Simulation summary

Task: estimate the PW91 result for Pt7NiGe2Si6 (Pm) (uniaxial [100] strain of +1.6%).
Answer: electronic DOS in a window of about ±0.4 eV centered on the Fermi energy 0.268 states/eV per atom

Q: What does LDA give for ordered PtGe0.375Si0.625 (Pm) (+4.5% [010]/[100] shear strain)?
A: The electronic DOS in a window of about ±0.4 eV centered on the Fermi energy is 0.255 states/eV per atom, the E_strain is 5.738 meV atom⁻¹ and the shear component of the stress tensor is 2.721 GPa.

Q: What does PW91 give for CaMn4O8 (R-3m) (+1% biaxial strain in the (0001) plane)?
A: The electronic DOS in a window of about ±0.4 eV centered on the Fermi energy is 0.412 states/eV per atom, the spin polarisation of the electronic states near the Fermi level is -99.48 % and the maximum local spin moment is 2.377 Bohr magnetons.

Q: What does optB86b-vdW give for LaPbAlNbO6 (I-4m2) (remark: doubtful)?
A: The electronic DOS in a window of about ±0.4 eV centered on the Fermi energy is 0.392 states/eV per atom.

Task: estimate the r2SCAN result for ordered NiGe0.25Si0.75 (P21).
Answer: electronic DOS in a window of about ±0.4 eV centered on the Fermi energy 0.271 states/eV per atom

Task: estimate the vdW-DF2 result for orthorhombic LaBCO (under 10 GPa pressure).
Answer: electronic DOS in a window of about ±0.4 eV centered on the Fermi energy 0.308 states/eV per atom

Task: estimate the PBE result for ZrNb7N8 (C2/m).
Answer: electronic DOS in a window of about ±0.4 eV centered on the Fermi energy 0.378 states/eV per atom

Q: What does r2SCAN give for Li2SrTa2S7 (I4/mmm)?
A: The electronic DOS in a window of about ±0.4 eV centered on the Fermi energy is 0.115 states/eV per atom.

Task: estimate the r2SCAN result for WSnS4 (Imma) (uniaxial [010] strain of +0.5%).
Answer: electronic DOS in a window of about ±0.4 eV centered on the Fermi energy 0.358 states/eV per atom, E_strain 0.073 meV atom⁻¹ and longitudinal stress in uniaxial tension (+) or compression (−) 0.200 GPa

Task: estimate the PBEsol result for Pt3NiGe2Si2 (Pm).
Answer: electronic DOS in a window of about ±0.4 eV centered on the Fermi energy 0.288 states/eV per atom

Q: What does rev-vdW-DF2 give for LaZn3Si2 (P6/mmm) (starting from the P63/m structure)?
A: The electronic DOS in a window of about ±0.4 eV centered on the Fermi energy is 0.468 states/eV per atom.

Q: What does SCAN give for Nb8Al2C3N3 (P-3m1) (uniaxial [0001] strain of +2.25%)?
A: The electronic DOS in a window of about ±0.4 eV centered on the Fermi energy is 0.392 states/eV per atom.

Task: estimate the r2SCAN result for Cr3P (I-4) (+1.5% biaxial strain in the (001) plane) (remark: doubtful: the average over energy may be far from the value at the Fermi level itself, and can even change the other way).
Answer: electronic DOS in a window of about ±0.4 eV centered on the Fermi energy 0.942 states/eV per atom

In experiments on FePd (P4/mmm), the ordered moment is 3.01 μB (for Fe, extrapolated from room temperature to 0 K, by neutron diffraction).
Q: What does PBE give for L10 iron palladium (P4/mmm) (ferromagnetic order)?
A: The electronic DOS in a window of about ±0.4 eV centered on the Fermi energy is 0.774 states/eV per atom, the spin polarisation of the electronic states near the Fermi level is -61.31 % and the maximum local spin moment is 2.933 Bohr magnetons.

Q: What does TPSS give for HfNb2TiO8 (Pm)?
A: The electronic DOS in a window of about ±0.4 eV centered on the Fermi energy is 0.449 states/eV per atom.

Task: estimate the PBE+D3(BJ) result for FeNbAs2Cl2 (P-6m2) ((0001)-layered antiferromagnetic order).
Answer: electronic DOS in a window of about ±0.4 eV centered on the Fermi energy 0.535 states/eV per atom, maximum local spin moment 0.344 Bohr magnetons and energy relative to the ferromagnetically initialized state -18.78 meV per Fe atom

Task: estimate the PBEsol result for Ta3Si3C4Ge2 (P3m1) (under 20 GPa pressure).
Answer: electronic DOS in a window of about ±0.4 eV centered on the Fermi energy 0.368 states/eV per atom

Task: estimate the r2SCAN result for CsW3Cl9 (P-3) (-1.6% (0001) biaxial strain) (remark: doubtful: the average over energy may be far from the value at the Fermi level itself, and can even change the other way).
Answer: electronic DOS in a window of about ±0.4 eV centered on the Fermi energy 0.318 states/eV per atom

Task: estimate the r2SCAN+rVV10 result for WMoRuO9 (P4mm).
Answer: electronic DOS in a window of about ±0.4 eV centered on the Fermi energy 0.286 states/eV per atom

Q: What does PBE give for NiCo2As2Cl2 (Cm) (+1.5% shear strain between [010] and [001])?
A: The electronic DOS in a window of about ±0.4 eV centered on the Fermi energy is 0.680 states/eV per atom, the E_strain is 0.351 meV atom⁻¹ and the shear component of the stress tensor is 0.426 GPa.

Task: estimate the LDA result for Nb2TiVO8 (Cm) (uniaxial [001] strain of -0.75%).
Answer: electronic DOS in a window of about ±0.4 eV centered on the Fermi energy 0.440 states/eV per atom, spin polarisation of the electronic states near the Fermi level 45.30 %, maximum local spin moment 1.211 Bohr magnetons, E_strain 0.417 meV atom⁻¹ and longitudinal stress in uniaxial tension (+) or compression (−) -1.371 GPa

Task: estimate the PBE result for NbZr3O8 (Pmm2) (remark: doubtful).
Answer: electronic DOS in a window of about ±0.4 eV centered on the Fermi energy 0.298 states/eV per atom

Q: What does PBE give for Au2In6Sn (P-3m1) (P3m1 ordering, 33% unlike pairs) (remark: doubtful)?
A: The electronic DOS in a window of about ±0.4 eV centered on the Fermi energy is 0.345 states/eV per atom.

Task: estimate the PBEsol result for TaZrSi2O8 (Amm2) (under 1.5 GPa pressure) (remark: doubtful).
Answer: electronic DOS in a window of about ±0.4 eV centered on the Fermi energy 0.286 states/eV per atom